LDA run on platinum disulfide (PtS2) (P-3m1) (remark: without LO-TO splitting) finished: top optical phonon = 353 cm⁻¹ [measured: PtS2 (P-3m1): highest zone-centre phonon 343 cm⁻¹ (film, Raman)]
LDA run on Cu2CdGeSe4 (I-42m) (remark: without LO-TO splitting) finished: top optical phonon = 269 cm⁻¹ [measured: Cu2CdGeSe4 (Pmn21): highest zone-centre phonon 277 cm⁻¹ (powder, 295 K, micro-Raman)]
MACE-MPA-0 (machine-learned potential) run on Mn2AlC2 (Cmmm) (remark: doubtful: it relaxed to a cell whose proportions differ from the given one's by over 8%; without LO-TO splitting) finished: top optical phonon = 486 cm⁻¹
PBEsol run on Hf3SnO8 (Cmmm) (remark: without LO-TO splitting) finished: top optical phonon = 680 cm⁻¹
PBEsol run on RbNaH2O2 (Pm) (remark: without LO-TO splitting) finished: top optical phonon = 3717 cm⁻¹
PET-OMat-S (machine-learned potential) run on MoFeCuZn (P4mm) (remark: without LO-TO splitting) finished: top optical phonon = 253 cm⁻¹
PBE+D3(BJ) run on WMoS2Se2 (P-6m2), +3% biaxial strain parallel to (0001) (remark: without LO-TO splitting) finished: top optical phonon = 439 cm⁻¹
PBE run on TaNb3As2P2 (Cm) (remark: without LO-TO splitting) finished: top optical phonon = 383 cm⁻¹
r2SCAN+D3(BJ) run on fluorite cadmium fluoride (Fm-3m) (remark: doubtful; without LO-TO splitting) finished: top optical phonon = 327 cm⁻¹ [measured: highest zone-centre phonon 315 cm⁻¹ (300 K, Raman scattering)]
PET-MAD-S 1.6 (machine-learned potential) run on ScGeSbTe4 (I-4m2) (remark: without LO-TO splitting) finished: top optical phonon = 191 cm⁻¹
SevenNet-0 (machine-learned potential) run on ZrSSe, isolated sheet (remark: without LO-TO splitting) finished: top optical phonon = 310 cm⁻¹
PET-OMat-S+D3(BJ) (machine-learned potential) run on CdPbSSe (R3m) (remark: without LO-TO splitting) finished: top optical phonon = 236 cm⁻¹
PET-MAD-S 1.6 (machine-learned potential) run on zincblende copper(I) bromide, +1% biaxial strain parallel to (111) (remark: without LO-TO splitting) finished: top optical phonon = 134 cm⁻¹ [measured: unstrained CuBr (F-43m): highest zone-centre phonon 138 cm⁻¹ (single crystal, 80 K, Raman)]
MACE-MPA-0 (machine-learned potential) run on NbSiC2 (P3m1) (remark: without LO-TO splitting) finished: top optical phonon = 762 cm⁻¹
LDA run on RhCu (P-6m2) (remark: without LO-TO splitting) finished: top optical phonon = 273 cm⁻¹
rigid-ion Morse (force field) run on BaAl2SnO6 (P4/mmm) (remark: without LO-TO splitting) finished: top optical phonon = 847 cm⁻¹
SevenNet-0 (machine-learned potential) run on Ga6AsSb5 (P3m1) (remark: without LO-TO splitting) finished: top optical phonon = 196 cm⁻¹
MACE-MPA-0 (machine-learned potential) run on Sn2Zn3SSe4 (Cm) (remark: without LO-TO splitting) finished: top optical phonon = 267 cm⁻¹
PBEsol run on rocksalt scandium nitride, -3% biaxial strain parallel to (001) (remark: without LO-TO splitting) finished: top optical phonon = 401 cm⁻¹ [measured: ScN (Fm-3m): highest zone-centre phonon 340.7 cm⁻¹ (film, spectroscopic ellipsometry)]
PET-OMAD-S (machine-learned potential) run on Ca3CdO4 (Cmmm), uniaxial ε_[100] = -1.5%, ε_⊥ = 0 (remark: without LO-TO splitting) finished: top optical phonon = 466 cm⁻¹
SevenNet-0 (machine-learned potential) run on iridium monosilicide (IrSi) (P213) (remark: without LO-TO splitting) finished: top optical phonon = 281 cm⁻¹
MACE-MPA-0+D3(BJ) (machine-learned potential) run on SnBeS2 (Cm) (remark: without LO-TO splitting) finished: top optical phonon = 487 cm⁻¹
MEAM (force field) run on rocksalt titanium carbide (Fm-3m), under 2.5 GPa pressure (remark: without LO-TO splitting) finished: top optical phonon = 693 cm⁻¹
PBEsol run on TlInS2-III (P63/mmc), +2% biaxial strain in the (11-20) plane, other dimensions held (remark: without LO-TO splitting) finished: top optical phonon = 272 cm⁻¹